We ran TASK on Ba2 Fe1 Ru1 S6 (Fm-3m) and found that its density of states within about 0.2 eV of the Fermi energy is 0.359 states/eV per atom, its spin polarisation of the electronic states near the Fermi level is -60.29 % and its maximum local spin moment is 3.629 μ_B. We ran SCAN+rVV10 on Ag1 Al1 Pb1 Se4 (I-4) and found that its calculated minimum vertical band gap is 0.729 eV. We ran r2SCAN on Al1 Mg1 Ni2 (Fm-3m) and found that its density is 5.586 g cm⁻³, its ⟨dNN⟩ is 2.535 Å, its a-axis length is 5.854 Å and its d_min(Ni–any atom) is 2.535 Å. When ordered Mg0.25Cd0.25Hg0.5Te (P3m1) is calculated with vdW-DF3-opt1 (remark: doubtful: it includes the strain energy of another functional's geometry), the ΔEf is -0.34 eV atom⁻¹. When Ge4SSe2Te (Pm) (+4.5% shear strain between [010] and [100]) is calculated with HSE06, the calculated minimum vertical band gap is 1.138 eV. When Pt1 Rh1 V4 (F-43m) is calculated with HSE06, the density of states within about 0.2 eV of the Fermi energy is 0.453 states/eV per atom. We ran GW (G0W0@PBE) on Cl1 Na1 (+0.75% biaxial strain in the (110) plane) and found that its calculated minimum vertical band gap is 7.977 eV. Experimentally, unstrained Cl1 Na1 (rock-salt, Fm-3m) has a band gap of 8.5 eV (approximate). We ran r2SCAN+D3(BJ) on Ca1 Sr4 Zn1 (P4/mmm) and found that its calculated bandgap energy is 0.00 eV. We ran r2SCAN on ordered Ba0.25Sr0.5Ca0.25MgCoGa2 (I4/mmm) and found that its cell volume per atom is 20.5 Å3/atom. When TeF6 (Im-3m) (at 6 GPa) is calculated with vdW-DF, the minimum optical phonon frequency ω_min at the Γ point (imaginary modes negative) is -137.1 cm⁻¹. We ran MS1 on Hf5 Te4 (I4/m) (+3% shear strain between [001] and [100]) and found that its density of states within about 0.2 eV of the Fermi energy is 0.537 states/eV per atom. When cubic CaSiO3 perovskite (Pm-3m) (-1.5% biaxial strain in the (001) plane) is calculated with rigid-ion Morse (force field), the cell volume per atom is 9.6 Å3/atom. In the lab, unstrained CaSiO3 (P-1) shows a volume of 12.56 Å³/atom (diffraction). When Co3 In1 Sn2 (P4mm) is calculated with LDA (remark: doubtful: it includes the strain energy of another functional's geometry), the ΔEf is 0.15 eV atom⁻¹. When Cl6 I1 N1 (P-42_1m) is calculated with r2SCAN+D3(BJ) (remark: doubtful), the reciprocal of the direction-averaged inverse hole effective mass is 3.301 m_0. When Ti1 W4 (Fmmm) is calculated with optB88-vdW, the density of states within about 0.2 eV of the Fermi energy is 0.699 states/eV per atom. We ran r2SCAN on In1 Mg1 Zr1 (P4/nmm) and found that its bulk modulus B0 is 64 GPa. We ran r2SCAN+SOC on Co3 Cu2 Nb4 Ni3 (Pm) (+1.6% biaxial strain in the (001) plane) and found that its density of states within about 0.4 eV of the Fermi energy is 1.223 states/eV per atom. We ran r2SCAN on Cs4 O4 Pt1 (C2/m) (-3% biaxial strain in the (001) plane) and found that its a-axis length is 9.980 Å, its length of lattice vector b is 6.512 Å, its cell parameter along the c axis is 6.763 Å, its density is 6.225 g cm⁻³, its ⟨dNN⟩ is 2.373 Å and its distance from oxygen to the closest atom in its first coordination shell is 1.943 Å. When CuSO4 (C2/c) is calculated with LC-ωPBE (remark: doubtful), the lowest photon energy hν with α ≥ 10 μm⁻¹ is 9.759 eV, the R at 589 nm is 4.427 %, the 589 nm refractive index is 1.533, the optical extinction coefficient at a wavelength of 589 nm is 0.000, the 193 nm refractive index is 1.612 and the optical extinction coefficient at a wavelength of 193 nm is 0.000. As measured, CuSO4 (hydrocyanite) has a refractive index of 1.733 (at 589 nm, single value). We ran HSE06 on Cu1 Ga4 Mn1 Se8 (R3m) (+3% biaxial strain in the (0001) plane) and found that its net magnetic moment μ is 0.28 μ_B/atom. We ran r2SCAN on B3 Cr1 (R-3m) (on the lattice of VB3) and found that its ⟨dNN⟩ is 1.841 Å and its average nearest-neighbor distance at the 10-coordinate Cr site is 2.236 Å. When ordered VPtSe2.5Te1.5 (P3m1) (on the lattice of Ta2Pt2Se5Te3) is calculated with LDA, the spin polarisation of the electronic states near the Fermi level is 54.30 % and the maximum local spin moment is 1.373 μ_B. We ran PBEsol on C6 Fe2 Y1 (P-31m) (remark: doubtful: the cell's symmetry or starting geometry may have kept it from a lower structure) and found that its cell volume per atom is 12.0 Å3/atom. When S7 Sn3 Te1 Zr1 (P3m1) is calculated with r2SCAN+rVV10, the cell volume per atom is 24.2 Å3/atom. When Hg1 Mn2 S2 Te1 (I-4m2) is calculated with r2SCAN (remark: not the ground state), the maximum local spin moment is 4.335 μ_B. When K1 Li1 O4 W1 (I-4) is calculated with HSE06, the calculated bandgap energy is 6.44 eV. We ran PBEsol on Y4SeTe2 (R-3m) and found that its c33 is 103.7 GPa, its c44 is 43.66 GPa, its ν (Hill average) is 0.287, its polycrystalline longitudinal sound velocity is 4.210 km/s, its transverse wave speed cT in a polycrystalline solid is 2.301 km/s and its elastic-constant Debye temperature TD is 252.3 K. We ran PBEsol on SrCu6F8 (R-3) (+2.25% biaxial strain in the (0001) plane) and found that its cell volume per atom is 12.5 Å3/atom. We ran PET-OMat-S (machine-learned potential) on Co5 P2 Y2 (P4/mmm) and found that its ΔEf is -0.56 eV atom⁻¹. When Ce1 O1 P1 Pt1 (P4/nmm) is calculated with PBEsol (remark: doubtful: the average over energy may be far from the value at the Fermi level itself, and can even change the other way), the density of states within about 0.2 eV of the Fermi energy is 1.264 states/eV per atom. We ran EAM (force field) on Co6 Ni1 Pt1 (C2/m) and found that its minimum optical phonon frequency ω_min at the Γ point (imaginary modes negative) is 95.32 cm⁻¹. When Cs1 F2 I1 (R-3m) is calculated with HSE06, the calculated minimum vertical band gap is 3.941 eV.